Computed values

crystal & space group & experimental value & method & remark & result \\
\hline
orthorhombic Fe5Si3 & Cmmm & Fe5Si3 (Mn5Si3 type, P63/mcm): ordered moment = 1.05 μB (for Fe, one of two inequivalent Fe sites); Fe5Si3 (P63/mcm): saturation magnetisation = 0.75 T & r2SCAN meta-GGA & - & largest atomic moment 2.87 μB; magnetisation 0.00 T; size of the spin polarisation at Fermi level 0.00 %; lead of parallel spins over the best other order -6 meV per magnetic atom \\
rhombohedral LuCr2Mo5O12 & R3 & - & r2SCAN+U & - & largest atomic moment 2.43 μB; lead of parallel spins over the best other order -155 meV per magnetic atom \\
orthorhombic Cu2NiGeS4 & Fmm2 & - & r2SCAN meta-GGA & the magnetic order is undecided & largest atomic moment 1.25 μB; magnetisation 0.00 T \\
CsFeO2 & I-42d & CsFeO2 (Pbca): ordered moment = 3.9 μB (for Fe, neutron powder diffraction) & r2SCAN+U & - & largest atomic moment 3.67 μB; magnetisation 0.00 T; lead of parallel spins over the best other order -343.7 meV per magnetic atom \\
LiV2O2F2 & I41md & - & r2SCAN+U & - & largest atomic moment 1.80 μB; magnetisation 0.00 T; lead of parallel spins over the best other order -14 meV per magnetic atom \\
rhombohedral Ti17CrO3 & R3m & - & GGA-PBEsol & - & largest atomic moment 2.33 μB; magnetisation 0.00 T; size of the spin polarisation at Fermi level 0.00 %; lead of parallel spins over the best other order -26 meV per magnetic atom \\
triclinic MgMn5Ti(PO4)6 & P1 & - & r2SCAN+U & the magnetic order is undecided & largest atomic moment 4.24 μB; magnetisation 0.33 T; lead of parallel spins over the best other order -1 meV per magnetic atom \\
pyrochlore Y2Mn2O7 & - & saturation moment per atom = 0.4818 μB (powder, 5 K, magnetization versus field) & r2SCAN+U & - & largest atomic moment 2.71 μB; magnetisation 0.57 T; lead of parallel spins over the best other order 5 meV per magnetic atom \\